tetragonal HfSnO₄(110) slab (I4₁md), 4.8 Å thick layer / DFT-PBEsol / computed VBM–CBM gap: 2.34 eV
trigonal Cd₂AsCl(112̄0) slab (P3m1), 6.6 Å thick layer / DFT-PBEsol / computed VBM–CBM gap: 0.98 eV
tetragonal ordered InP₀.₂As₀.₈(100) slab (I4̄m2), 8.6 Å thick layer / DFT (LDA) / computed VBM–CBM gap: 0.82 eV
orthorhombic MgGeN₂(010) slab, 6.6 Å thick layer / PBE0@PBE / computed VBM–CBM gap: 4.00 eV [lab value: MgGeN2 (Pna21): band gap = 4.28 eV (film, optical transmittance)]
tetragonal ZrGa₃(100) slab (I4/mmm), 7.8 Å thick layer / DFT-PBEsol / computed VBM–CBM gap: 0.00 eV
CdZnO2 (C222) / PBE+D4 / computed VBM–CBM gap: 0.00 eV
Sn3GeC4 (Pm) / rev-vdW-DF2 / computed VBM–CBM gap: 0.00 eV
tetragonal Fe₂Si(001) slab (I4/mmm), 17.6 Å thick layer / WC / computed VBM–CBM gap: 0.00 eV
trigonal ordered Ga₀.₅Al₀.₅Te (P3m1) / PBE+D3(BJ) / computed VBM–CBM gap: 0.50 eV
β-Si₃N₄(0001) slab (P6₃/m), 4.4 Å thick layer / DFT-PBE / computed VBM–CBM gap: 1.31 eV [lab value: bulk Si3N4 (amorphous): band gap = 5.0 eV (approximate value)]
CdZnSe2 (R3m), (11-20) surface, 4.1 Å film / DFT-r2SCAN / computed VBM–CBM gap: 2.53 eV [lab value: bulk CdZnSe2 (alloy, F-43m): band gap = 2.1 eV (experimental value quoted from Adachi's 2009 compilation)]
rhombohedral ordered In₀.₇₅Ga₀.₂₅N(112̄0) slab (R3m), 6.9 Å thick layer / DFT-PBEsol / computed VBM–CBM gap: 0.72 eV
orthorhombic Zn₅S₃SeTe (Imm2) / LAK / computed VBM–CBM gap: 2.03 eV
rhombohedral InAlS₃ (R3c) / DFT-HSE06 / computed VBM–CBM gap: 2.40 eV
monoclinic AgInNI (C2) / DFT-HSE06 / computed VBM–CBM gap: 0.37 eV
ilmenite-type LiTaO₃ / HSE06@PBE / computed VBM–CBM gap: 6.26 eV [lab value: LiTaO3 (R3c): band gap = 4.7 eV]